First-principles data

When tetragonal La2O2Te (lanthanum oxytelluride) in I4/mmm, no. 139 is calculated with DFT (PBEsol), the atomic volume is 21.6 Å^3/atom. Experiment gives it a volume of 22.26 Å³/atom (diffraction).
When YLuTi2N2O4 in C2 is calculated with DFT (r2SCAN), the atomic volume is 11.4 Å^3/atom.
We ran vdW-DF3-opt2 on rhombohedral Zr2B in R-3m, no. 166 and found that its atomic volume is 16.7 Å^3/atom.
We ran PET-OMAD-S (machine-learned potential) on trigonal YScInN3 in P3m1, no. 156 ((0001) plane strained biaxially by -3%) and found that its atomic volume is 12.1 Å^3/atom.
When BaLa3Pd in Pm-3m is calculated with mBEEF, the atomic volume is 40.9 Å^3/atom.
When Nb2Al3 in P4/m is calculated with r²SCAN-L, the atomic volume is 16.3 Å^3/atom.
We ran MS1 on LiBiOSe in P4/nmm and found that its atomic volume is 17.7 Å^3/atom.
We ran rev-vdW-DF2 on tetragonal Sc2CuGa in P4/mmm, no. 123 and found that its atomic volume is 17.8 Å^3/atom.
We ran r²SCAN+D3(BJ) on trigonal HfZr2S2Se4 in P3m1, no. 156 (under 3 GPa) and found that its atomic volume is 22.8 Å^3/atom.
We ran DFT (PBEsol) on ilmenite-type MnNiO3 ((0001) plane strained biaxially by -2%) and found that its atomic volume is 8.8 Å^3/atom.
When tetragonal Cs2AlCl5 in P4/mmm, no. 123 is calculated with DFT (r2SCAN), the atomic volume is 33.6 Å^3/atom.
When tetragonal Y2TiRh3 in P4/mmm, no. 123 is calculated with DFT (r2SCAN), the atomic volume is 18.1 Å^3/atom.